DFT results

r2SCAN+rVV10 run on ScZn2 intermetallic [P6/mmm], (11-20) surface, slab thickness = 4.3 Å finished: theoretical energy band gap = 0.0 eV
PBEsol run on TlNaKPO4 [I-4] finished: theoretical energy band gap = 3.6 eV
r2SCANh run on Ca3Mg6Sb2PAs3 [P31m] finished: theoretical energy band gap = 2.0 eV
HSE06+D3 run on MgPb2I6 [C2/m], sheet, 1 layer finished: theoretical energy band gap = 3.4 eV
PBEsol run on platinum boride (PtB) [P-3m1], (10-10) surface, slab thickness = 8.0 Å finished: theoretical energy band gap = 0.0 eV
HSE06 run on indium gallium antimonide (In5GaSb6) [C2], (100) surface, slab thickness = 20.5 Å finished: theoretical energy band gap = 0.8 eV
PBEsol run on (11-20)-oriented AuNb4SiC2 surface [P-6m2], slab thickness = 4.8 Å finished: theoretical energy band gap = 0.0 eV
PBEsol run on Ba2AuSe [Pmmn], (001) surface, 9.4 Å film finished: theoretical energy band gap = 0.0 eV
HSE06 run on Yb2Ni4SnPb [P4/mmm] finished: theoretical energy band gap = 0.0 eV
BEEF-vdW run on double perovskite TaYSr2O6 finished: theoretical energy band gap = 4.0 eV [measured: optical gap = 4.7 eV (at room temperature, from the onset of optical absorption)]
r2SCAN+SOC run on SrPdIn4 intermetallic [Cmcm] finished: theoretical energy band gap = 0.0 eV
M08-SO run on Cs3PSe3 [R3m] finished: theoretical energy band gap = 4.5 eV